Crystal  Symmetry  System  Method  Theoretical band gap [eV]  expt.
ScInN$_2$  #166  -0.8% biaxial strain parallel to (0001)  PBE  1.8  -
Hf3NbO8  Pmm2  -  PBEsol  0.0  -
TiO$_2$  #152  -  PBEsol  3.4  TiO2 (anatase, I41/amd): band gap = 3.2 eV (bulk)
MgGeN2  P3m1  +2% biaxial strain in the (0001) plane  PBE0  1.9  MgGeN2 (Pna21): band gap = 4.28 eV (film, optical transmittance)